## LuYSc2O6 in P4/mmm
PBE results
remark: without LO-TO splitting
highest zone-center phonon frequency: 788 cm-1

## Co1 Fe2 Ni1 in P4/mmm, #123
PBEsol results
density of states within about 0.4 eV of the Fermi level: 1.156 states/eV per atom
spin polarisation near the Fermi level: -17.25 %
largest spin moment on one atom: 2.567 μB

## Al1 B2 In1 N4 in Pm, #6, (010) biaxial strain, ε = +2%
r²SCAN results
longest distance from B to its first shell of neighbours: 1.542 Å
strain normal to the (010) plane: -0.487 %

## B1 In1 N2 in Pmma, #51
rVV10 results
volume: 13.2 Å³/atom

## Cd1 Te1
r²SCAN results
mean electron effective mass: 0.09 m_e
observed: electron mass 0.11 m_e (298 K)

## Bi2SiO5 in Cmc21, +3.6% shear strain between [001] and [100]
PET-OMat-S (machine-learned potential) results
energy relative to the unstrained cell: 2.411 meV/atom
shear stress: 1.480 GPa

## Pb2 S1 Se1, atomically thin sheet, +1% uniaxial strain along the shortest lattice vector
LDA results
computed band gap: 1.08 eV

## Ge1 In2 O7 Si1 in Cm, #8, (100) biaxial strain, ε = -0.75%
PBE results
lattice constant a: 6.762 Å
lattice constant b: 8.792 Å
lattice constant c: 4.851 Å
density: 5.214 g/cm³
mean distance to the nearest neighbour: 1.771 Å
shortest distance from In to its first shell of neighbours: 2.114 Å

## Al3 Ga1 In3 P7 in R3m, #160
PBEsol results
formation energy: -0.36 eV/atom

## α-Ga$_{4}$GeO$_{8}$
LDA results
volume: 10.7 Å³/atom
observed: volume 10.84 Å³/atom (diffraction)

## Cu1 Ge1 O2 in P4/nmm, #129
rVV10 results
density: 4.782 g/cm³
mean distance to the nearest neighbour: 2.049 Å
lattice constant a: 3.828 Å
lattice constant c: 7.970 Å
mean distance from the Cu site to its 4 nearest neighbours: 1.943 Å

## Ba1 Hf2 O6 Sn1 in P4/mmm, #123
SCAN results
mean electron effective mass: 0.85 m_e

## PbSnO2 in P4mm, +2.4% biaxial strain in the (001) plane
LDA results
lowest optical phonon at the zone centre (negative if imaginary): 100.3 cm⁻¹

## wurtzite CdS in P63mc, at 1 GPa
PBE results
lattice constant a: 4.171 Å
lattice constant c: 6.790 Å
density: 4.689 g/cm³
mean distance to the nearest neighbour: 2.550 Å
shortest distance from Cd to its first shell of neighbours: 2.550 Å
longest distance from Cd to its first shell of neighbours: 2.556 Å
observed: CdS (P63mc) at ambient pressure: a = 4.139, c = 6.719 Å (X-ray diffraction), density 4.82 g/cm³ (300 K)

## C6 Nb2 Ta1 V3 in P$\bar{6}$, #174
r²SCAN results
density of states within about 0.4 eV of the Fermi level: 0.463 states/eV per atom

## Ni1 Pd1 Pt2 Si4 in Pm, #6
PET-OMat-S (machine-learned potential) results
lowest optical phonon at the zone centre (negative if imaginary): 60.77 cm⁻¹

## Al2 As1 Sb1 in P$\bar{4}$m2, #115
revPBE results
elastic Debye temperature: 324.3 K

## anti-CdCl2-type Cs$_{2}$O, -3.6% (0001) biaxial strain, out-of-plane dimension fixed
PBE results
mean electron effective mass: 0.49 m_e

## Cu2 Ir1 in I4/mmm, #139
MACE-MPA-0 (machine-learned potential) results
volume: 12.9 Å³/atom

## Ti1 W1 in Pm$\bar{3}$m, #221, +2.4% axial strain in the [111] direction
r²SCAN results
volume: 16.0 Å³/atom

## Ag5CuSn6 in P-3m1
LDA results
density of states within about 0.4 eV of the Fermi level: 0.336 states/eV per atom

## S3 Sb2 in C2/m, #12, -4.5% axial strain in the [100] direction
revPBE+D3(BJ) results
remark: doubtful: the k-points may have missed a band edge, or a crossing of bands
hole mass (harmonic mean over directions): 0.498 m_e

## YAlSe3 in R32
HSE06@PBE results
computed smallest direct gap: 2.110 eV

## Ge2Al2Te5 in P-3m1, at 2 GPa
rev-vdW-DF2 results
lattice constant a: 4.055 Å
lattice constant c: 16.41 Å
density: 5.952 g/cm³
mean distance to the nearest neighbour: 2.833 Å
shortest distance from Al to its first shell of neighbours: 2.713 Å
longest distance from Al to its first shell of neighbours: 2.960 Å